Calculated properties

formula	space group	system	method	calculated smallest direct gap [eV]	experiment
hexagonal lanthanum sesquioxide	-	-	GW (G0W0@PBE)	5.790	La2O3 (C-form, Ia-3): optical gap = 5.6 eV (film, onset of strong absorption, UV absorption edge)
AlBP₂	R3m, #160	+0.8% strain applied along the [0001] axis	TPSS	1.666	-
Nowotny–Juza lithium zinc phosphide	-	at p = 12 GPa	PBEsol	2.391	-
NaZnAs	P4/nmm, #129	(001)-plane biaxial strain: -2.25%	HSE06@PBE	1.214	-
AlBN₂	R3m, #160	-	r2SCAN+rVV10	4.487	-
3R-copper aluminum dioxide	-	+1% biaxial strain in (0001), no Poisson relaxation	PBE	2.605	-
β-carborundum	-	+1% strain applied along the [001] axis	GW (G0W0@PBE)	5.597	unstrained SiC (3C, F-43m): smallest direct gap = 6.0 eV (298 K)
rock-salt barium monoselenide	-	-	PBEsol	2.027	smallest direct gap = 3.66 eV (NaCl structure, 2 K, at X)
vacancy-ordered double perovskite cesium chlorostannate	Fm3̄m, #225	(001)-plane biaxial strain: -1%	PBEsol	2.547	unstrained Cs2SnCl6 (cubic vacancy-ordered double perovskite, Fm-3m): optical gap = 3.97 eV (powder, UV-visible reflectance/absorption)
InGaAlP₃	P3m1, #156	+2.4% strain applied along the [0001] axis	GW (G0W0@PBE)	1.754	-
zinc-blende ZnO	-	-4.5% strain applied along the [111] axis	GW (G0W0@PBE)	1.762	unstrained ZnO (zinc blende, F-43m): band gap = 3.27 eV
rock-salt calcium monosulfide	Fm3̄m, #225	-	HSE06	4.478	smallest direct gap = 5.34 eV (NaCl structure, 2 K, at X)